Task: estimate the HSE06@PBE result for ordered GeS0.5Se0.5 (Pmn21, orthorhombic) (+3.6% shear deformation between [100] and [001]).
Answer: calculated minimum direct band gap 1.692 eV
As measured, unstrained GeS0.5Se0.5 (alloy, Pnma) has a smallest direct gap of 1.38 eV (polarised absorption and photoreflectance).

Task: estimate the HSE03 result for cubic perovskite NbKO3 (uniaxially strained by +2.4% along [111]).
Answer: calculated minimum direct band gap 2.981 eV

Task: estimate the HSE06@PBE result for 3R-MoSSe (R3m) (-1% biaxial strain in the (0001) plane).
Answer: calculated minimum direct band gap 2.305 eV

Q: What does HSE06@PBE give for Mg4TeSe3 (P-43m)?
A: The calculated minimum direct band gap is 2.940 eV.

Q: What does PBE0@PBE give for ordered SnSe0.75S1.25 (Cm, monoclinic)?
A: The calculated minimum direct band gap is 2.369 eV.
When SnSe0.75S1.25 (alloy, P-3m1) is measured, the optical gap is 1.71 eV (300 K, piezoreflectance).

Task: estimate the PBE0@PBE result for GaBN2 (Pmm2, orthorhombic) (pressurized to 3 GPa).
Answer: calculated minimum direct band gap 4.582 eV

Task: estimate the HSE06@PBE result for zinc blende AlSb.
Answer: calculated minimum direct band gap 1.964 eV
Measurements on it find a smallest direct gap of 2.22 eV (300 K, optical).

Q: What does hybrid DFT (HSE06) give for GeSi2O6 (C222)?
A: The calculated minimum direct band gap is 6.454 eV.

Task: estimate the LAK result for AlScO3 (Pm-3m, cubic).
Answer: calculated minimum direct band gap 2.780 eV

Q: What does HSE06@PBE give for an isolated sheet of MoPtSe3Te?
A: The calculated minimum direct band gap is 0.863 eV.

Task: estimate the DFT (PBEsol) result for Ca2Mg4PBi3 (P3m1, trigonal).
Answer: calculated minimum direct band gap 0.483 eV

Task: estimate the mBJ result for SnTi2O6 (C222, orthorhombic).
Answer: calculated minimum direct band gap 4.566 eV